## Sr4TeSe3 (space group P4/mmm)
PBEsol results
volume: 32 Å³/atom

## Hg2MgTe3 (space group P-3m1, No. 164)
PET-OMat-S (machine-learned potential) results
volume: 29 Å³/atom

## In5GaSb5As (space group P3m1, No. 156)
PBEsol results
volume: 33 Å³/atom

## Ba2Cu2Cd2S5 (space group C2/m, No. 12)
PBEsol results
volume: 22 Å³/atom

## GeF2 (space group P4/nmm, No. 129)
HISS results
volume: 12 Å³/atom
experiment: GeF2 (P212121): volume = 16.73 Å³/atom (diffraction)

## Sr3HfFe2O9 (space group P4/mmm)
r²SCAN results
volume: 12 Å³/atom

## Hf2AuAl (space group I4/mmm, No. 139)
MACE-MPA-0 (machine-learned potential) results
volume: 19 Å³/atom

## Bi2O2Se (space group I4/mmm, No. 139), [100] axis strained uniaxially by +1.5%
PBEsol results
volume: 18 Å³/atom
experiment: unstrained Bi2O2Se (I4/mmm): volume = 18.49 Å³/atom (diffraction)

## RbErS2 (space group R-3m, No. 166), under an applied pressure of 4 GPa
PBEsol results
volume: 24 Å³/atom
experiment: RbErS2 (R-3m) at ambient pressure: volume = 26.67 Å³/atom (293 K, diffraction)

## Mg2HgCdSe4 (space group P31m, No. 157)
HSE06 results
volume: 28 Å³/atom

## Y2Pd6Al (space group C2/m, No. 12)
SG4 results
volume: 17 Å³/atom

## Mn2Pd3Ni3 (space group Pmmm, No. 47)
HISS results
remark: doubtful: it relaxed to a cell whose proportions differ from the given one's by over 8%
volume: 14 Å³/atom

## FeB-type MnB
PBEsol results
volume: 8 Å³/atom
experiment: volume = 8.59 Å³/atom (300 K, diffraction)

## Sn3PbTe4 (space group Pm-3m, No. 221)
MACE-MPA-0 (machine-learned potential) results
volume: 33 Å³/atom

## NiTa2H12 (space group P-1, No. 2)
rVV10 results
volume: 7 Å³/atom

## Pd3Pt3Ge8 (space group Pm), Pm order with 75% unlike pairs
PET-OMat-S (machine-learned potential) results
volume: 18 Å³/atom

## TiRu2MoN4 (space group P-3m1, No. 164), under an applied pressure of 12 GPa
mBEEF results
volume: 9 Å³/atom

## NaAu3MnTe4 (space group P-43m, No. 215)
PBEsol results
volume: 29 Å³/atom

## W2RhAl3 (space group R-3m)
PBEsol results
volume: 14 Å³/atom

## W2MoSe3STe2 (space group P1, No. 1), P1 configuration, 46% heteroatomic pairs
PET-OMat-S+D3(BJ) (machine-learned potential) results
volume: 21 Å³/atom

## C7H8N4S (space group P21, No. 4), under an applied pressure of 1 GPa
HSE06+D3 results
volume: 9 Å³/atom
experiment: C7H8N4S (P21) at ambient pressure: volume = 10.49 Å³/atom (296 K, diffraction)

## CdAl4SbAs3Se (space group Pm, No. 6), (100)-plane biaxial strain: +2.25%
r²SCAN results
volume: 26 Å³/atom

## HfFePd6 (space group P4/mmm, No. 123), (001)-plane biaxial strain: -1.6%
PBEsol results
volume: 15 Å³/atom

## Ti2Ni7 (space group Fmmm, No. 69)
r2SCAN+rVV10 results
volume: 11 Å³/atom